Computed values

With HSE06+D3(BJ), we obtain for RuO4 (C2/c) (-2% biaxial strain in the (100) plane) a calculated E_g^dir of 3.520 eV.
With MS-PBEl, we obtain for Al2Sr4C (I4_1/amd) (using the Sr4In2C cell parameters) a density of states within about 0.4 eV of the Fermi energy of 0.866 states/eV per atom.
With DFT-PBEsol, we obtain for Au2Pd6Re (C2/m) a mean atomic volume of 14.9 Å³ per atom.
Calculations on a freestanding sheet of ordered SnSe0.5Te0.5 with vdW-DF3-opt2 yield a CBM depth below vacuum of 3.56 eV.
In experiments on unstrained Pu2O2S (P-3m1), the volume is 18.13 Å³/atom (diffraction). Calculations on Pu2O2S (P-3m1) (+1.6% strain applied along the [0001] axis) with DFT-HSE06 yield a mean atomic volume of 18.3 Å³ per atom.
Calculations on ordered InTe0.5Se0.5 (Fmmm) (-0.75% biaxial strain parallel to (010)) with DFT-r2SCAN yield a mean atomic volume of 30.8 Å³ per atom.
With RPA@r2SCAN, we obtain for ordered ZrSSe0.5Te0.5 (Pm) a formation enthalpy of -1.35 eV/atom.
Calculations on InRbP (C2/m) with DFT-r2SCAN yield an incompressibility of 29 GPa.
Calculations on TaGeW2Si2 (Amm2) with r2SCAN+SOC (remark: doubtful: it includes the strain energy of another functional's geometry) yield a formation enthalpy of 0.19 eV/atom.
Measurements on unstrained MoB2 (P6/mmm) find a volume of 8.27 Å³/atom (diffraction). Calculations on alpha-MoB2 (P6/mmm) (-1% strain applied along the [1-100] axis) with DFT (LDA) yield a mean atomic volume of 8.4 Å³ per atom.
With SevenNet-0 (machine-learned potential), we obtain for SnCe2O (P4/nmm) (remark: without LO-TO splitting) a highest phonon wavenumber at q = 0 (without LO–TO splitting) of 271 cm-1.
With r2SCAN+D3(BJ), we obtain for Zr2HfSTe5 (Cm) (-0.5% biaxial strain parallel to (001)) a mean atomic volume of 29.6 Å³ per atom.